Computed values

[DFT (PBEsol)] Na2SrSe2 (P-3m1): orientationally averaged effective hole mass (harmonic average) = 1.280 m0, Hill shear modulus = 19.61 GPa, VRH Young's modulus = 49.21 GPa, c11 = 59.39 GPa, c12 = 21.80 GPa
[DFT (PBEsol)] rhodium monoarsenide (P63/mmc, no. 194), on the lattice of CoAs: calculated bandgap energy = 0.00 eV; vs measured: unstrained RhAs (B31, Pnma): band gap = 0 eV (a metal, no gap)
[DFT (r2SCAN)] SrCaFeGeO6 (P4/nmm): formation energy per atom = -2.36 eV atom⁻¹
[DFT-LDA] TiNb2Si2 (P4/mbm, no. 127): average DOS within approximately ±0.2 eV of the Fermi level = 0.289 states/eV per atom
[DFT (r2SCAN)] Pb3Sn2Se5 (I4/mmm, no. 139), +1% biaxial strain in the (001) plane: strain component in the direction normal to (001) = -0.188 %
[TPSS] CaCd2P2 (P-3m1, no. 164): calculated smallest direct gap = 0.995 eV; vs measured: band gap = 1.58 eV (powder, photoluminescence)
[r²SCAN+D3(BJ)] BiAs7O12 (P1, no. 1): electron effective mass m* = 1.32 m0
[DFT-LDA] RhLi7 (Fm-3m): mean atomic volume = 14.6 A^3/atom
[DD-RSH-CAM] Ca3Ga3Si2SbO14 (P321, no. 150), +3% biaxial strain in the (0001) plane, other dimensions held: calculated smallest direct gap = 7.165 eV
[DFT (r2SCAN)] BaF2 (P4/nmm), -1.5% uniaxial strain along [110]: E(ε) − E(0) = 0.586 meV atom⁻¹, applied uniaxial stress (σ > 0 for tension) = -0.705 GPa
[DFT (r2SCAN)] Y5SiS4 (I4/m, no. 87): calculated bandgap energy = 0.00 eV
[DFT (PBEsol)] VRh (P4/mmm): mean atomic volume = 13.2 A^3/atom; vs measured: volume = 13.58 Å³/atom (diffraction)